rock-salt GdN | DFT-HSE06 | calculated band gap 0.00 eV [measured: GdN (Fm-3m): band gap = 0.95 eV (film, 95 nm, optical absorption)]
RbAg2SbS4 in P3221 | HSEsol | calculated band gap 1.75 eV
hexagonal Na3Sb in P63/mmc | revPBE+D3 | calculated band gap 0.71 eV [measured: band gap = 1.1 eV (hexagonal, n-type photocathode)]
3C-SiC | HSE06+D3 | calculated band gap 2.21 eV [measured: band gap = 2.3 eV (β (cubic, 3C))]
wolframite-type MgWO4 in P2/c, on the r2SCAN structure | QSGW | calculated band gap 6.47 eV [measured: optical gap = 4.17 eV (at an unstated temperature, by ultraviolet–visible spectroscopy, on a sample made by solid-state reaction)]
BaMnO3 in P63mc | DFT-PBE | calculated band gap 1.86 eV
BaAl4Se7 in Pc | r²SCANh | calculated band gap 3.55 eV
orpiment (As2S3) in P21/c, r2SCAN+rVV10 optimized structure | G₀W₀@r²SCAN | calculated band gap 3.04 eV [measured: band gap = 2.5 eV (monoclinic)]